1. SnGe2N4 in R-3m: r2SCAN formation energy 0.0 eV/atom
2. AlHfMo3O8 in P63mc: r2SCAN+U formation energy -2.6 eV/atom
3. δ-AuSn: r2SCAN formation energy -0.1 eV/atom [experiment: formation enthalpy -30.5 kJ/mol (at 273 K, by metal solution calorimetry)]
4. PdAu2Be3 in P4mm, #99: r2SCAN formation energy -0.3 eV/atom
5. MgHgAs8 in C222_1, #20: r2SCAN formation energy -0.1 eV/atom
6. Cs2AgNbTe4 in Fddd, #70: r2SCAN+rVV10 formation energy -0.8 eV/atom
7. Ni9In6Ga2Sn in P6/mmm, #191: r2SCAN formation energy -0.2 eV/atom
8. TiVCrAl in F-43m: r2SCAN formation energy -0.3 eV/atom
9. Y5Bi3O12 in I2_13, #199: r2SCAN formation energy -2.9 eV/atom
10. Li3TaO4 in P2/c: r2SCAN formation energy -2.7 eV/atom
11. SnGeAs3P in P2, #3: HSE06 formation energy 0.0 eV/atom
12. BaTb2PdO5 in Pnma, #62: r2SCAN formation energy -3.0 eV/atom
13. KH in P6_3/mmc, #194: r2SCAN formation energy -0.3 eV/atom [experiment: KH (Fm-3m): formation enthalpy -57.74 kJ/mol (powder, 298.15 K, National Bureau of Standards evaluation of thermochemical measurements)]
14. Be2Mn2Al3Rh5Se16 in P2: r2SCAN formation energy -0.8 eV/atom
15. CrVO2(OH)2 in Pmn2_1, #31: r2SCAN+rVV10 formation energy -2.0 eV/atom
16. TaTe in Pnma, #62: r2SCAN formation energy -0.1 eV/atom
17. Na3Au5S4 in Ccc2, #37: r2SCAN formation energy -0.6 eV/atom
18. NaBiCl4 in P2_1/c, #14: r2SCAN formation energy -1.5 eV/atom
19. Tl2SnTe5 in I4/mcm, #140: r2SCAN+rVV10 formation energy -0.2 eV/atom
20. ZnBe3Te4 in I-43m, #217: r2SCAN formation energy -0.5 eV/atom
21. Si2(CN2)N2 in P2_1, #4: r2SCAN+rVV10 formation energy -0.8 eV/atom
22. Ba2SbO4 in I4/mmm, #139: PBEsol formation energy -2.3 eV/atom
23. Cs8Ta6O19 in I4/m, #87: r2SCAN formation energy -2.8 eV/atom
24. YTc2 in P2_13, #198, non-spin-polarized: r2SCAN formation energy -0.1 eV/atom
25. CaFeH3 in Pm-3m, #221: r2SCAN formation energy -0.4 eV/atom
26. ZrO in Pm-3m, #221: r2SCAN formation energy -2.7 eV/atom
27. Tl2Ni3IrTe6 in P-3m1, #164: r2SCAN+rVV10 formation energy -0.3 eV/atom
28. PaB4 in P4/mbm, #127: r2SCAN formation energy -0.6 eV/atom
29. W3IrB3 in Cmcm, #63: r2SCAN formation energy -0.3 eV/atom
30. SnGeTe2 in Pmc2_1, #26: r2SCAN formation energy -0.1 eV/atom
31. RbYF4 in Cmcm, #63, non-spin-polarized: r2SCAN formation energy -3.9 eV/atom
32. Sc2Mg12N3 in P3m1, #156: r2SCAN formation energy -0.6 eV/atom